Crystal & Symmetry & System & Method & Remark & Result & measured \\
\hline
Pb4MgSnTe6 & P-3m1 & - & MACE-MPA-0 (machine-learned potential) & - & E_f -0.47 eV atom⁻¹ & - \\
cubic Fe3Sn & Pm-3m, cubic & - & CHGNet 0.3.0 (machine-learned potential) & - & V/N 13.9 A^3/atom & Fe3Sn (P63/mmc): volume = 13.98 Å³/atom (diffraction) \\
β-plumbic oxide & P4_2/mnm, tetragonal & - & SevenNet-l3i5 (machine-learned potential) & - & lowest q = 0 optical phonon frequency ν_opt (minus sign if imaginary) 71.05 cm^-1 & - \\
tetragonal AuBiZr2O6 & P4/mmm, tetragonal & - & MACE-MPA-0 (machine-learned potential) & - & second-order elastic constant C11 263.0 GPa; second-order elastic constant C12 79.63 GPa; second-order elastic constant C13 131.0 GPa; second-order elastic constant C33 280.8 GPa; second-order elastic constant C44 -6.84 GPa & - \\
orthorhombic ordered NbAs0.5P0.5 & Imm2, orthorhombic & +3% [010]/[100] shear strain & DFT (PBEsol) & doubtful & electronic density of states near the Fermi level (within about 0.2 eV) 0.173 states/eV per atom; Fermi velocity averaged over the Fermi surface 3.096 10⁵ m/s & - \\
ZrHfO4 & P4/mmm & - & DFT (PBEsol) & doubtful & CBM effective mass 0.87 m_0 & - \\
trigonal magnesium tin nitride (MgSnN2) & P3m1, trigonal & fixed MgGeN2 cell & DFT (PBE) & doubtful: the gap is so narrow that the bands may be inverted & mh* (harmonic average over directions) 0.267 m_0 & - \\
PdPt3SiGe3 & Pm & -1.5% biaxial strain in the (001) plane & PET-OMAD-S (machine-learned potential) & - & strain energy per atom 4.955 meV per atom; average in-plane stress (σxx + σyy)/2 (tensile > 0) -3.423 GPa & - \\
trigonal SnSi5 & P3m1, trigonal & +1.2% [0001]/[11-20] shear strain & r2SCAN meta-GGA & without LO-TO splitting & maximum zone-center phonon frequency (no LO-TO splitting) 494 cm^-1 & - \\
Heusler MnFe2Si & - & uniaxial [111] strain of +2%, laterally clamped & DFT (PBE) & - & electronic density of states near the Fermi level (within about 0.2 eV) 1.010 states/eV per atom; Fermi velocity averaged over the Fermi surface 1.309 10⁵ m/s; spin polarization near the Fermi level 98.17 %; largest atomic spin magnetic moment 2.462 μ_B & - \\
wurtzite carborundum & - & uniaxial strain ε = +1.2% along [1-100] & DFT (PBEsol) & - & ⟨ε⊥⟩ -0.170 % & - \\
trigonal ScYAlN3 & P3m1, trigonal & - & DFT (PBE) & - & bulk modulus 190 GPa & - \\
orthorhombic TaVO5 & Pmn2_1, orthorhombic & +0.8% (010) biaxial strain & PET-OMAD-S+D3(BJ) (machine-learned potential) & - & V/N 12.8 A^3/atom & unstrained TaVO5 (Pnma): volume = 16.19 Å³/atom (diffraction) \\
TlCl & Cmcm & +0.5% biaxial strain in the (100) plane & DFT (PBEsol) & without LO-TO splitting & maximum zone-center phonon frequency (no LO-TO splitting) 108 cm^-1 & - \\
hexagonal ordered Ni2Ge0.5Si0.5 & P-6m2, hexagonal & - & DFT (PBE) & - & electronic density of states near the Fermi level (within about 0.2 eV) 0.606 states/eV per atom & - \\
monoclinic potassium lithium molybdate (KLiMoO4) & Cm, monoclinic & - & DFT (PBE) & - & V/N 17.5 A^3/atom & - \\
SrBi2Ta2O9 & I4/mmm & at 4 GPa & r2SCAN meta-GGA & - & mh* (harmonic average over directions) 1.536 m_0 & - \\
cubic CaMn3Ni4O12 & Im-3, cubic & - & r2SCAN meta-GGA & - & net magnetic moment μ 0.75 Bohr magnetons per atom & - \\
orthorhombic TiVGe2 & Pmm2, orthorhombic & - & DFT (PBE) & - & lattice constant a 2.941 Å; lattice parameter b 4.132 Å; unit-cell edge length c 5.069 Å; calculated density 6.579 g/cc; mean NN distance 2.661 Å & - \\
NbCoTe2 & - & 2D slab, biaxially strained in plane by +2% & DFT (PBE) & - & WF 4.49 eV & - \\
hexagonal silicon diphosphate (SiP2O7) & P6_3/m, hexagonal & - & r2SCAN meta-GGA & - & CBM effective mass 0.52 m_0 & - \\
monoclinic Co3NiSi8 & C2/m, monoclinic & - & DFT (PBE) & - & d_min(Ni–first shell) 2.346 Å; longest Ni bond length in the first coordination shell 2.360 Å & - \\
cubic K2BiNbO6 & Fm-3m, cubic & - & SevenNet-l3i5 (machine-learned potential) & - & bulk modulus 126 GPa & - \\
tetragonal LaYSc2O6 & P4/mmm, tetragonal & - & MACE-MPA-0 (machine-learned potential) & - & lowest q = 0 optical phonon frequency ν_opt (minus sign if imaginary) -287.5 cm^-1 & - \\